SnO in Pca21
functional: r2SCAN+SOC
theoretical electronic band gap: 1.86 eV
experiment: SnO (P4/nmm): band gap 0.7 eV

Ti4MoN4 in I4/m, (100) surface, 6.6 Å film
functional: r2SCAN
work function φ: 2.92 eV

ordered MoSe1.5Te0.25S0.25 in P1, No. 1
functional: r2SCAN+SOC
remark: doubtful: it includes the strain energy of another functional's geometry
energy relative to the composition-weighted average of Mo2Se3Te and Mo2Se3S in their P-1 forms: 1.579 meV/atom

MgRh4Sb2Y in R-3m, No. 166, (11-20) surface plane, t_film = 11.1 Å
functional: SOGGA
near-Fermi-level density of states (DOS, window half-width ≈ 0.2 eV): 0.601 states/eV per atom